DFT results

hexagonal CdTe; GW (G₀W₀@PBE); calculated direct gap Eg,dir 1.443 eV [measured: CdTe (P63mc): band gap = 1.47 eV (film, UV-Vis absorption)]
Pb3CdSe4 [R-3m], on the lattice of Pb3ZnSe4; LAK; calculated direct gap Eg,dir 1.163 eV
Y2C2N4O [C2/c, No. 15], ε_biax = +1% in the (001) plane; HSE06@PBE; calculated direct gap Eg,dir 4.973 eV
WSeTe [R3m]; rev-vdW-DF2; calculated direct gap Eg,dir 1.329 eV